Calculated properties

* Os [P63/mmc]: optB86b-vdW ΘD (elastic) 470.8 K [lab value: Debye temperature 500 K (compiled low-temperature limit)]
* CSi4 [C2/m, monoclinic]: PET-OMat-S (machine-learned potential) ΘD (elastic) 692.5 K
* TiAl3 [Pmm2, orthorhombic]: EAM (force field) ΘD (elastic) 476.2 K [lab value: TiAl3 (I4/mmm): Debye temperature 681 K (single crystal, 295 K, from elastic constants, ultrasonic velocities)]
* Rb2P3 [Fmmm]: GGA-PBE ΘD (elastic) 181.1 K